First-principles data

formula; space group; system; functional; cell volume per atom [Å³ per atom]; measured
copper oxide (CuO); P4_2/mmc; -; AM05; 10.8; CuO (C2/c): volume = 9.85 Å³/atom (diffraction)
FeCoNi2 intermetallic; Pmm2; -; MACE-MPA-0 (machine-learned potential); 11.2; -
HfTaN2; Amm2; -; PET-OMat-S (machine-learned potential); 11.2; -
rocksalt PbTe; -; -1.5% axial strain in the [111] direction; DFT-PBE; 35.3; unstrained PbTe (Fm-3m): volume = 33.61 Å³/atom (298 K, diffraction)
GeSi4C5; Cm; at a pressure of 8 GPa; DFT-PBE; 10.5; -
Pb2SeTe; P-4m2; -; DFT-PBE; 44.8; -
TaMoCSi; R3m; -; PET-OMat-S (machine-learned potential); 13.6; -
CoSBr; Pmmn; -; rev-vdW-DF2; 19.5; -